Computed values

B$_{2}$H$_{2}$S$_{3}$ (space group P$\bar{1}$, No. 2) by r²SCAN+D4 => volume 15.6 Å³/atom
Hg$_{2}$AuSe$_{2}$F (space group C2, No. 5) by r²SCAN+D4 => volume 25.1 Å³/atom
chlorargyrite (AgCl) by HSEsol => volume 20.6 Å³/atom [measured: volume = 21.33 Å³/atom (diffraction)]
CoFe$_{3}$O$_{6}$ (space group R3, No. 146) by HSE => volume 9.6 Å³/atom
K$_{2}$AgVSe$_{4}$ (space group Fddd, No. 70) by GGA-PBE => volume 30.2 Å³/atom [measured: volume = 28.67 Å³/atom (diffraction)]
LiZnBO$_{3}$ (space group Cc, No. 9) by HSE => volume 10.3 Å³/atom
RbAuS (space group Cmcm, No. 63) by r²SCAN => volume 30.3 Å³/atom [measured: volume = 29.63 Å³/atom (diffraction)]
Mn3Pt2Te6I2 (space group P-3m1) by r²SCAN+rVV10 => volume 29.0 Å³/atom